Computed values

crystal, space group, experimental value, method, result
Bi3Se4, R-3m, volume 29.67 Å³/atom (diffraction), r2SCAN+rVV10, V/N 29 Å^3/atom
sodium triniobate, "P2_1/c, No. 14", -, HSE06, calculated direct band gap 4.73 eV; calculated band-gap energy (incl. SOC) 4.73 eV; ρ_calc 4.87 g/cm3; energy relative to competing phases -4 meV per atom